r2SCAN+rVV10 predicts that Ac1 Sb2 in Cmce has a volume of 33.4 Å³ per atom. DFT (r2SCAN) gives Na2 Pd2 Sn1 in P-3m1 a volume of 21.7 Å³ per atom. DFT-PBE predicts that Al1 Pt1 in P63/mmc has a volume of 17.0 Å³ per atom. hybrid DFT (HSE06) predicts that Cs1 Cu3 S2 in P-3m1 has a volume of 28.9 Å³ per atom. DFT (r2SCAN) gives Co2 Mn1 Ni1 Y2 in C2/m a volume of 16.1 Å³ per atom. r2SCAN+rVV10 gives AgIn3As2Te2 in Pmc21 a volume of 30.7 Å³ per atom. DFT (r2SCAN) gives KPtF6 in R-3 a volume of 14.3 Å³ per atom. DFT (r2SCAN) predicts that vacancy-ordered double perovskite cesium hexabromoplatinate(IV) has a volume of 35.0 Å³ per atom. r2SCAN+D4 predicts that Ge2 I6 Zn1 in Pm has a volume of 36.5 Å³ per atom. r2SCAN+U gives F6 Si1 V1 in P-31c a volume of 11.0 Å³ per atom. r2SCAN+rVV10 predicts that 1T-Gd2CCl2 has a volume of 22.4 Å³ per atom. Measurements on it find a volume of 23.20 Å³/atom (diffraction). r2SCAN+U+rVV10 predicts that Cl8 Fe3 in P3121 has a volume of 22.7 Å³ per atom. DFT (r2SCAN) predicts that F3 Pb1 in R-3 has a volume of 18.2 Å³ per atom. DFT (r2SCAN) predicts that Rh4 Sb9 Te4 Y13 in R3 has a volume of 27.8 Å³ per atom. hybrid DFT (HSE06) predicts that tetragonal rutile tin(IV) oxide has a volume of 12.0 Å³ per atom. Experimentally, it has a volume of 11.91 Å³/atom (diffraction). r2SCAN+U predicts that Al1 F6 Ni1 in P4/mmm has a volume of 12.2 Å³ per atom.